First-principles data

Calculations on AsCdISr [R-3m] ((0001)-plane biaxial strain: +2%) with PET-OMat-S+D3(BJ) (machine-learned potential) yield a V/N of 32.7 Å3/atom.

Calculations on NSc2 [P63mc] ((11-20)-plane biaxial strain: +1.2%) with HSE06 yield a V/N of 16.2 Å3/atom.

With EAM (force field), we obtain for TaAg2Cu3 [P4mm] (remark: doubtful: it relaxed to a cell whose proportions differ from the given one's by over 8%) a V/N of 14.8 Å3/atom.

With PBEsol, we obtain for LaLuO6Y2 [Pm] (uniaxial [100] strain of +0.5%) a V/N of 13.8 Å3/atom.

Calculations on AsTe2 [C2/m] with HISS yield a V/N of 29.2 Å3/atom.

With CAM-B3LYP, we obtain for Cd3Be2SeTe4 [I-4m2] a V/N of 28.6 Å3/atom.

With HSE06, we obtain for N5Ti4 [I4/m] a V/N of 10.0 Å3/atom.

Calculations on Cd5S4Te2Zn [Cm] with Stillinger-Weber (force field) yield a V/N of 26.8 Å3/atom.

With PBEsol, we obtain for alpha-SSn (remark: doubtful: it relaxed to a cell whose proportions differ from the given one's by over 8%) a V/N of 23.3 Å3/atom. As measured, SSn (Pnma) has a volume of 24.54 Å³/atom (diffraction).

Calculations on PbSn2ZnSe3S [Cm] with HSE06 yield a V/N of 28.2 Å3/atom.

With PET-OMat-S (machine-learned potential), we obtain for TiRu5 [Cmmm] a V/N of 14.2 Å3/atom.

Calculations on BeSe2Zn [Pna21] (at p = 1.5 GPa) with PBEsol yield a V/N of 19.0 Å3/atom.

Calculations on Ag2BaS2SeSr [Cm] (at p = 2 GPa) with PET-OMat-S+D3(BJ) (machine-learned potential) yield a V/N of 25.3 Å3/atom.

With r²SCAN, we obtain for Br3ClF4Rb2Sc2 [I4mm] a V/N of 24.8 Å3/atom.

With PBEsol, we obtain for Sn2Ge2SSe2Te [Pmm2] a V/N of 24.8 Å3/atom.

Calculations on MoNb2Pt [P4/mmm] with r²SCAN yield a V/N of 16.7 Å3/atom.